LiCrP2O7 (P2_1); r2SCAN+rVV10; maximum local spin moment: 2.555 μ_B
LuVO3 (Pnma); HSE; maximum local spin moment: 1.632 μ_B [lab value: ordered moment 1.2 μB (single crystal, for V, single-crystal neutron diffraction and spherical neutron polarimetry)]
FeBi2SnO6 (P21/c), (010) surface, 12.0 Å film; r²SCAN; maximum local spin moment: 3.480 μ_B
SrMnF6 (R-3m); AM05; maximum local spin moment: 2.362 μ_B
Li2US3 (C2/m); r²SCAN; maximum local spin moment: 2.073 μ_B
BiInMn2O6 (R3); r²SCAN; maximum local spin moment: 4.012 μ_B
Cr2S3Se (P3m1), point defect Se_Cr^{0} (next to 3 S and 3 Se), 24-atom cell; SCAN+rVV10; maximum local spin moment: 2.594 μ_B
MgVO3 (Cmcm), (010) surface, 15.2 Å film; GGA-PBEsol; maximum local spin moment: 0.781 μ_B
Sc2In10CN11 (P1); OFR2; maximum local spin moment: 0.439 μ_B
CuV2O6 (P-1); WC; maximum local spin moment: 0.522 μ_B [lab value: ordered moment 0.72 μB (for Cu, assuming one of two possible magnetic structures, extrapolated to 0 K, by neutron diffraction, on a powder)]
Cr2MnZnF8 (C2/m), (100) slab, 3.4 Å film; GGA-PBEsol (remark: not the ground state); maximum local spin moment: 4.190 μ_B
Mg2MnCl6 (C2/m); HSE; maximum local spin moment: 4.607 μ_B